First-principles data

ditellurium chloride (Pnma)
functional: HSEsol
total magnetic moment per atom: 0.00 μB/atom

B82-Zr2Al (P63/mmc)
functional: DFT (r2SCAN)
density: 5.64 g/cc
energy relative to competing phases: 11 meV/atom
cohesive energy E$_{c}$: 5.38 eV atom⁻¹
density of states at the Fermi level: 0.84 per eV per atom
expt.: Zr2Al (phase not stated): density 5.654 g/cm³ (X-ray density)

LiLaOS (P4/nmm)
functional: r²SCANh
theoretical E$_{g}$^dir: 4.28 eV
density: 4.58 g/cc
energy relative to competing phases: -1 meV/atom

Sc$_{2}$Be$_{3}$C$_{3}$ (P6$_{3}$/mmc)
functional: DFT (PBE)
K$_{0}$: 170 GPa

Mg$_{3}$Zr$_{2}$F$_{14}$ (C2/m)
functional: DFT (r2SCAN)
theoretical energy gap: 5.73 eV

lithium chromate(V) (Pmn2$_{1}$)
functional: DFT (r2SCAN)
formation energy from the elements: -2.21 eV atom⁻¹

Ho5In3 (I422)
functional: DFT (r2SCAN)
mean atomic volume: 28.0 Å³ per atom

LiSr$_{2}$F$_{4}$ (R3m)
functional: DFT (r2SCAN)
formation energy from the elements: -3.60 eV atom⁻¹

La$_{3}$Re$_{2}$O$_{10}$ (C2/m)
functional: DFT (PBE)
mean atomic volume: 13.6 Å³ per atom
expt.: volume 13.31 Å³/atom (diffraction)

CeW$_{2}$CN$_{2}$ (C2/m)
functional: DFT (PBE)
density: 12.64 g/cc
energy relative to competing phases: 139 meV/atom
cohesive energy E$_{c}$: 7.18 eV atom⁻¹
density of states at the Fermi level: 0.49 per eV per atom

lead monoxide (P2$_{1}$3)
functional: DFT (r2SCAN)
formation energy from the elements: -1.19 eV atom⁻¹
expt.: PbO (phase not stated): formation enthalpy -217.32 kJ/mol (298.15 K)

Cs$_{4}$GeSi$_{3}$ (Cc)
functional: DFT (r2SCAN)
total magnetic moment per atom: 0.00 μB/atom

BePO$_{2}$F$_{3}$ (Ima2)
functional: DFT (r2SCAN)
mean atomic volume: 13.9 Å³ per atom

RbCuZrS3 (Cmcm)
functional: DFT (PBE)
mean atomic volume: 23.2 Å³ per atom

CsNdTe$_{2}$ (R$\bar{3}$m)
functional: DFT (PBE)
remark: 4f levels left out
theoretical E$_{g}$^dir: 1.94 eV

Cs$_{2}$Ga$_{2}$GeAs$_{4}$ (Ibam)
functional: DD-RSH-CAM with spin-orbit coupling
theoretical energy gap: 1.63 eV

FeVO4·H2O (P-1)
functional: DFT (PBE)
density: 3.16 g/cc
energy relative to competing phases: 11 meV/atom
cohesive energy E$_{c}$: 4.97 eV atom⁻¹
expt.: density 3.28 g/cm³ (schubnelite)

Rb$_{2}$As$_{3}$ (Fmmm)
functional: HSEsol
theoretical E$_{g}$^dir: 0.87 eV
density: 3.79 g/cc
energy relative to competing phases: -6 meV/atom

SbSeOF$_{7}$ (Cm)
functional: DFT (r2SCAN)
total magnetic moment per atom: 0.00 μB/atom

Gd$_{6}$SiS$_{7}$ (R3)
functional: DFT (r2SCAN)
max. atomic moment: 7.00 μ_B
magnetization: 0.00 T
energy change from FM to the most stable non-FM ordering: -8 meV per magnetic atom

LiSr$_{2}$Mg (Fm$\bar{3}$m)
functional: DFT (r2SCAN)
total magnetic moment per atom: 0.00 μB/atom

PNH3Cl3 (P21/m)
functional: r²SCAN+rVV10
theoretical energy gap: 3.66 eV

YMnRu (Imma)
functional: DFT (r2SCAN)
mean atomic volume: 18.1 Å³ per atom

Mn4Fe6C (Cmmm)
functional: DFT (r2SCAN)
formation energy from the elements: 0.08 eV atom⁻¹